NaLiSb2O4 (Pc) was studied in PBE, where its total magnetic moment per atom equals 0.00 Bohr magnetons per atom. Within r2SCAN+U, potassium cobalt oxide (K$_{3}$Co$_{2}$O$_{5}$) (P1) (remark: the magnetic order is undecided) is found to have a total magnetic moment per atom of 0.10 Bohr magnetons per atom. Within r2SCAN, lithium cobalt oxide (Li$_{2}$CoO$_{2}$) (Immm) is found to have a total magnetic moment per atom of 0.00 Bohr magnetons per atom. Within PBE+U, Na4Ni3MnO8 (R-3m) is found to have a total magnetic moment per atom of 0.44 Bohr magnetons per atom. Fe$_{3}$GeTe$_{2}$ (P6$_{3}$/mmc) was studied in r2SCAN+rVV10, where its total magnetic moment per atom equals 1.16 Bohr magnetons per atom. When it is measured, the saturation moment per atom is 0.7391 μB (2 K, vibrating-sample magnetometry). Within vdW-DF3-opt2, PdSeS (P21/c) is found to have a total magnetic moment per atom of 0.00 Bohr magnetons per atom. Y$_{13}$Rh$_{4}$Sb$_{9}$Te$_{4}$ (R3) was studied in r2SCAN, where its total magnetic moment per atom equals 0.00 Bohr magnetons per atom. Na3Co2AlO6 (P-3m1) was studied in r2SCAN+U, where its total magnetic moment per atom equals 0.00 Bohr magnetons per atom. lanthanum chromium germanide (LaCrGe$_{3}$) (P6$_{3}$/mmc) was studied in r2SCAN, where its total magnetic moment per atom equals 0.00 Bohr magnetons per atom. As measured, LaCrGe3 (P63/mmc) has a saturation moment per atom of 0.25 μB (hexagonal). RuOF$_{3}$ (Cmcm) was studied in r2SCAN+rVV10, where its total magnetic moment per atom equals 0.00 Bohr magnetons per atom. Within r2SCAN, thallium silver hafnium selenide (TlAgHfSe$_{3}$) (Cmcm) is found to have a total magnetic moment per atom of 0.00 Bohr magnetons per atom. magnesium nitride (Mg$_{3}$N$_{2}$) (P4$_{2}$/nmc) was studied in HSE06, where its total magnetic moment per atom equals 0.00 Bohr magnetons per atom.